[DFT-PBEsol] Rb2CuSbCl6 (P-3m1), under 3 GPa: volumetric change = -11.12 %
[DFT-PBEsol] TiMg (R-3m): density = 3.228 g/cc, average nearest-neighbor distance ⟨d_NN⟩ = 2.884 Å, lattice parameter a = 2.884 Å, cell length c = 15.46 Å, mean Mg-site bond distance (CN = 12) = 2.976 Å
[PBE+D3(BJ)] Hf2Zr2S3Se5 (P3m1), +2% equibiaxial strain in (0001): lattice parameter a = 3.758 Å, cell length c = 23.57 Å, density = 5.935 g/cc, average nearest-neighbor distance ⟨d_NN⟩ = 2.626 Å, smallest first-neighbour distance of sulfur = 2.556 Å, maximum first-shell S–neighbour separation r_max = 2.566 Å
[DFT (r2SCAN)] ordered MoS1.5Te0.5, 2D form: effective mass of electrons = 0.48 mₑ
[DFT-PBE] NaKNb2O6 (R3) (remark: doubtful: it includes the strain energy of another functional's geometry): E_form = -2.41 eV per atom
[DFT-PBEsol] 4H-silicon carbide (P6_3mc), P63mc configuration 1 prior to optimization: lattice parameter a = 3.080 Å, cell length c = 10.08 Å, density = 3.216 g/cc, average nearest-neighbor distance ⟨d_NN⟩ = 1.886 Å, minimum pair distance r_min around Si sites = 1.884 Å [experiment: a = 3.08 Å (4H, may contain about 1 at% Al, X-ray diffraction), density 3.21 g/cm³ (4H)]
[DFT-PBE] InAl2P3 (P3m1), +2.4% shear strain between [0001] and [1-100]: effective mass of electrons = 0.37 mₑ
[DFT-PBEsol] hafnium monosilicide (Cmmm): density = 10.13 g/cc, average nearest-neighbor distance ⟨d_NN⟩ = 2.720 Å, lattice parameter a = 3.868 Å, unit-cell edge length b = 4.579 Å, cell length c = 3.824 Å, mean Hf-site bond distance (CN = 12) = 2.900 Å [experiment: HfSi (Pnma): density 10.28 g/cm³ (X-ray)]
[DFT-PBE] nickel oxide, 2D form: E_vac − E_F = 4.96 eV
[DFT (r2SCAN)] TiZr2NbSi8 (Pmm2): volume = 15.6 Å³/atom
[MACE-MPA-0+D3(BJ) (machine-learned potential)] In3GaSe3S (P3m1), +1% equibiaxial strain in (0001): volume = 28.6 Å³/atom
[B3LYP] cadmium hafnate (R3c): calculated E_g = 4.53 eV
[DFT (LDA)] Ni2AuSn (Fm-3m): c44 = 76.71 GPa, Poisson's ratio (Voigt–Reuss–Hill average) = 0.419
[DFT-PBE] TiSnSi2O8 (Pm): calculated direct gap E_g,dir = 1.530 eV
[GFN1-xTB (tight binding)] lead selenide (Cmcm), uniaxial [100] strain of -1.2% (remark: doubtful: it relaxed to a cell whose proportions differ from the given one's by over 8%): strain energy E_s = 0.804 meV/atom, uniaxial stress (tension positive) = -0.809 GPa
[DFT (r2SCAN)] alpha-Ti (P63/mmc): volume = 17.3 Å³/atom [experiment: volume 17.66 Å³/atom (diffraction)]